Computed values

Co, film, in (0001) orientation,, about 14 Å thick, with Pd for the outermost Co by PBE => density of states within about 0.2 eV of the Fermi level 1.051 states/eV per atom, spin polarisation near the Fermi level -66.55 %, largest spin moment on one atom 1.811 μB
Cs₆AuCuO₂ (No. 187), neutral missing Cs atom (site 2 of 2), 30-atom cell, from the pure elements by WC (remark: doubtful: it includes the strain energy of another functional's geometry) => formation energy 2.71 eV
Y₂CoAgBi₂ (11-20) surface (No. 160), 7.0 Å film by PBEsol => surface energy 1.07 J/m²
tetragonal SrTiO3 (I4/mcm), Br substituting for O (4-fold site), 16.7% Br by LDA+U => calculated widest gap near the Fermi level 2.874 eV, calculated gap between filled and empty levels 0.000 eV; vs measured: undoped SrTiO3 (perovskite, I4/mcm): band gap = 3.26 eV (single crystal, 3 K, optical absorption)